Simulation summary

## C3H3BrN2O3 in P21/m, +0.5% biaxial strain in the (100) plane
LDA results
theoretical energy band gap: 3.13 eV

## ordered HgTe0.5S0.5 in P1, under uniaxial strain of +1.2% in the [100] direction
GGA-PBEsol results
theoretical energy band gap: 0.64 eV

## SrAg2Te2 in C2/c
r2SCAN-L results
theoretical energy band gap: 1.32 eV

## Pt3SSe5 in P31m, under uniaxial strain of +1.5% in the [11-20] direction
r²SCAN results
theoretical energy band gap: 0.00 eV

## BiSbTe3, two-dimensional structure, uniaxial Δa/a_0 = +2%, with a the shortest lattice vector
HSEsol results
theoretical energy band gap: 1.04 eV

## manganese selenide (Mn3Se4) in Fd-3m
HSE06 results
remark: not the ground state
theoretical energy band gap: 0.00 eV

## Ga5As2Sb3 in I-4m2, +1.6% uniaxial strain along [110]
evGW0@r2SCAN results
theoretical energy band gap: 0.87 eV

## Hg2Zn3Se4Te in R3m
HSE06 results
theoretical energy band gap: 0.70 eV

## C7H8N2O2 in Cc
HSEsol results
theoretical energy band gap: 2.73 eV
measured: optical gap = 2.49 eV (powder, diffuse reflectance)

## Mn-Pt compound Mn3Pt5 in P2/m, (001) plane strained biaxially by +1%, remaining dimensions unchanged
HISS results
theoretical energy band gap: 0.00 eV

## SrNbSb2 in R-3m
MVS results
theoretical energy band gap: 0.00 eV

## Ba5Sb2OS in P4/mmm
TASK results
theoretical energy band gap: 1.75 eV

## ordered Sc0.5In0.5N in P3m1, under uniaxial strain of -2.4% in the [0001] direction
HSE06 results
theoretical energy band gap: 1.80 eV

## C5H9Br4Hg2NO2 in P1
HSE06+D3 results
theoretical energy band gap: 4.13 eV

## W5SiN6 in P3m1
TASK results
theoretical energy band gap: 0.00 eV

## Cs2PbF2I4 in I4/mmm
r2SCANh results
theoretical energy band gap: 1.26 eV

## Co-Pt-In compound CoPt6In in P4/mmm, +0.5% (001) biaxial strain
GGA-PBEsol results
remark: not the ground state
theoretical energy band gap: 0.00 eV

## ScOI in Pmmn
PBE0 results
theoretical energy band gap: 3.85 eV

## AlB2-type TaB2 in P6/mmm, on the lattice of MoB2
rSCAN results
theoretical energy band gap: 0.00 eV
measured: unstrained TaB2 (P6/mmm): band gap = 0 eV (metallic, no gap)

## BaTa2S6 in C2/m, +2% biaxial strain in the (100) plane, other dimensions held
r2SCANh results
theoretical energy band gap: 2.08 eV

## Lu3PBi2 in P-3m1, -2.25% biaxial strain in the (0001) plane, other dimensions held
HSE06 results
theoretical energy band gap: 0.00 eV

## Co3CuIn4 in P3m1
HSE06 results
theoretical energy band gap: 0.00 eV

## Mg2Hg2ZnTe5 in R3m, R3m order with 12% unlike pairs
r2SCANh results
theoretical energy band gap: 0.98 eV

## Na2AuBi3ZrS8 in C2/m, constrained to the Na2AgBi3ZrS8 lattice
r²SCAN results
theoretical energy band gap: 0.24 eV

## NbMo3Se6Te2 in P3m1, +0.8% biaxial strain in the (0001) plane
HSE06+D3(BJ) results
theoretical energy band gap: 0.00 eV

## C6N6O3 in P21
r2SCAN+D3(BJ) results
theoretical energy band gap: 2.92 eV

## Cr-Mn compound Cr2Mn in C2/m, +3% (010) biaxial strain
r²SCAN results
theoretical energy band gap: 0.00 eV

## HgPb3S3Se in Pmmm
r²SCAN results
theoretical energy band gap: 0.00 eV

## Ga8Al4AsPSb10 in Cm
r²SCAN results
theoretical energy band gap: 0.00 eV

## Nb3Cu in P4/nmm
HSE12 results
theoretical energy band gap: 0.00 eV

## V-Zn-Cd-Pb compound VZnCd2Pb3 in C2/m, constrained to the VZnCd2Ga3 lattice
HSE06 results
theoretical energy band gap: 0.00 eV

## hafnium telluride (Hf3Te2) in I4/mmm, under uniaxial strain of +0.75% in the [100] direction
rVV10 results
theoretical energy band gap: 0.00 eV